Calculated properties

Pu2SOF2 in P-4m2, P-4m2 order with 67% unlike pairs | DFT-r2SCAN | calculated band gap: 0.45 eV
Ga4BPAs4 in Imm2 | TPSS (remark: doubtful: it includes the strain energy of another functional's geometry) | formation energy: -0.17 eV/atom
KPH in P1, -3% uniaxial strain along [100] | DFT-HSE06 | calculated band gap: 2.61 eV
PdPt2TeSe5 in Cm, no. 8 | DFT-r2SCAN (remark: doubtful: it relaxed to a cell whose proportions differ from the given one's by over 8%) | formation energy: -0.39 eV/atom
AlRh7 in Fm-3m, no. 225, -2.25% equibiaxial strain in (001) | DFT-r2SCAN | density: 11.59 g/cm³ | mean distance to the nearest neighbour: 2.625 Å | shortest distance from Rh to its first shell of neighbours: 2.625 Å | longest distance from Rh to its first shell of neighbours: 2.686 Å | strain normal to the (001) plane: 2.258 %
GaTiIr2 in Fm-3m, no. 225 | DFT-PBEsol | density: 14.61 g/cm³ | mean distance to the nearest neighbour: 2.646 Å | lattice constant a: 6.111 Å | mean distance from the Ti site to its 8 nearest neighbours: 2.646 Å
SnPt2Se6 in C2/m | rev-vdW-DF2 | formation energy: -0.38 eV/atom
TiRu2Pt in P4/mmm | vdW-DF-C09 | calculated band gap: 0.00 eV
Bi6O8S in R-3, no. 148 | SevenNet-l3i5 (machine-learned potential) | lowest optical phonon at the zone centre (negative if imaginary): 11.42 cm⁻¹
Al2NP in Cm, no. 8 | DFT-PBEsol | formation energy: -0.85 eV/atom
GaAlLi2Se4 in I-4, no. 82 | DFT-HSE06 | calculated smallest direct gap: 3.625 eV | median energy of the optical transitions: 7.063 eV
dhcp Al, +2.25% equibiaxial strain in (0001) | EAM (force field) | volume: 17.1 Å³/atom [experiment: unstrained Al (Fm-3m): volume 16.60 Å³/atom (diffraction)]
VKCs2Br6 in Fm-3m, no. 225 | MS2 (remark: doubtful: it includes the strain energy of another functional's geometry) | formation energy: -1.63 eV/atom
ordered Sn1.5Si1.5N4 in C2, no. 5, +1.5% [001] uniaxial strain | DFT-r2SCAN | energy relative to the unstrained cell: 1.276 meV/atom | uniaxial stress, positive in tension: 2.386 GPa
SnInAu2 in Pmmn, no. 59, initial space group Pmmn | MACE-MPA-0 (machine-learned potential) | lowest optical phonon at the zone centre (negative if imaginary): 27.69 cm⁻¹
Zr4C2PSe in P-6m2, no. 187 | r2SCAN+rVV10 (remark: doubtful: it includes the strain energy of another functional's geometry) | formation energy: -1.37 eV/atom
ZnCu2CdSc4 in R-3m, no. 166 | HSEsol+SOC | calculated band gap: 0.00 eV
MoNb4Ti in F-43m, no. 216, constrained to the TiV4Mo lattice | PET-OMat-S (machine-learned potential) | bulk modulus: 403 GPa
Al5NiNbTa in Pmm2, no. 25 | DFT-PBEsol | lowest optical phonon at the zone centre (negative if imaginary): 116.5 cm⁻¹
Ga2SbP2As in Pmm2, no. 25, constrained to the Ga2AlP2As lattice | DFT-r2SCAN | mean distance to the nearest neighbour: 2.336 Å | mean distance from the Sb site to its 4 nearest neighbours: 2.589 Å
Ir6Ru2Cr in C2/m, no. 12 | DFT-PBEsol (remark: without LO-TO splitting) | highest zone-center phonon: 251 cm-1
Ga2CuAu4Mn in P4/mmm, no. 123 | rMS-RPBEl (remark: not the ground state) | calculated band gap: 0.00 eV
Ag2SiTe3 in Imm2, no. 44, under uniaxial strain of +1.5% in the [100] direction, other dimensions fixed | DFT-r2SCAN | mean distance to the nearest neighbour: 2.620 Å | shortest distance from Te to its first shell of neighbours: 2.502 Å | longest distance from Te to its first shell of neighbours: 2.817 Å
Y2Ba2Ge2O in I4/mmm, no. 139 | rMS-RPBEl | volume: 28.1 Å³/atom